Q: What does HSE06@PBE give for RbGa3 (space group No. 119) (+2.4% biaxial (100) strain at constant perpendicular cell length) (remark: doubtful: the step to a band edge, which was taken from another method's bands, may not hold here)?
A: The calculated minimum direct band gap is 0.366 eV.

Task: estimate the DFT (LDA) result for Bi3SbSeTe5 (space group Cm) (remark: doubtful: the gap is so narrow that the bands may be crossed or inverted).
Answer: calculated minimum direct band gap 0.068 eV

Q: What does DFT-PBE give for K3Bi2PS6 (space group No. 164) (remark: doubtful: the gap is so narrow that the bands may be crossed or inverted)?
A: The calculated minimum direct band gap is 0.637 eV.

Experimentally, unstrained ZrTiO4 (alloy, Pbcn) has a band gap of 3.65 eV (diffuse reflectance at room temperature).
Task: estimate the r²SCAN+rVV10 result for ZrTiO4 (space group Cmmm) (+1.5% shear strain between [100] and [010]).
Answer: calculated minimum direct band gap 2.638 eV